First-principles data

Formula; Symmetry; System; Functional; Remark; Work function [eV]; experiment
PdP2(100) surface; C2/c; thickness t = 8.8 Å; DFT-PBE; -; 5.1; -
HfZrTiN3(010) surface; Imm2; thickness t = 4.5 Å; DFT-PBE; -; 2.7; -
rock-salt ScP; Fm-3m; (001) surface, 5.3 Å film; rSCAN; -; 4.2; -
NiCoB2(001) surface; P21/m; thickness t = 5.3 Å; DFT-r2SCAN; -; 4.6; -
CuSnO2; P4mm; 2D sheet, 2-layer; DFT-PBEsol; doubtful; 4.9; -
NiAsSe; P213; (001) surface, 5.9 Å film; DFT-PBE; -; 4.8; -
TiGeSi(001) surface; C2/c; thickness t = 4.4 Å; DFT-PBE; -; 3.9; -
Ta2NbSi6(001) surface; C222; thickness t = 6.6 Å; rev-vdW-DF2; -; 4.6; -
MgAg; R-3m; (10-10) surface, 5.2 Å film; DFT-PBE; -; 4.1; -
Ti2ZnSi(110) surface; Pmmm; thickness t = 4.5 Å; DFT-PBE; -; 4.5; -
NbWGeSi3(010) surface; Amm2; thickness t = 6.9 Å; DFT-PBEsol; -; 4.3; -
AlB2(11-20) surface; P6/mmm; thickness t = 9.0 Å; DFT-PBE; -; 4.7; -
WN(10-10) surface; P63mc; thickness t = 5.0 Å; DFT-PBE; -; 4.9; WN (phase not stated): work function = 5 eV (capacitor top electrode material)
PtCuAl4(110) surface; Cmme; thickness t = 4.4 Å; r2SCAN+rVV10; -; 4.5; -
FeNbO4(100) surface; Cmmm; thickness t = 9.8 Å; DFT-PBEsol; not the ground state; 5.6; -
Ni3Zn2Ga(110) surface; P4/mmm; thickness t = 7.9 Å; DFT-PBE; -; 4.6; -
VAu4; I4/m; (110) surface, 4.5 Å film; DFT-PBEsol; -; 5.0; -
TiVGe2Si2(100) surface; C2; thickness t = 6.3 Å; DFT-PBEsol; -; 4.3; -
Ta2WMo(010) surface; Immm; thickness t = 9.2 Å; DFT-PBEsol; -; 4.8; -
BaMgSi; P4/nmm; (100) surface, 9.2 Å film; DFT-PBEsol; -; 2.6; -
Si5C; -; (11-20) slab, ~7 Å slab cut parallel to the {110} planes of the cubic parent structure; revPBE; -; 4.8; -
2H-NbSe2; P63/mmc; 2D sheet, layer count 1; rev-vdW-DF2; -; 5.7; NbSe2 (P63/mmc): work function = 5.9 eV
Ag2CuSn; Pmmn; (100) surface, 9.4 Å film; DFT-PBE; -; 4.4; -
TiN(001) surface; -; thickness t = 17.0 Å; DFT-PBE; -; 2.9; TiN (Fm-3m): work function = 3.74 eV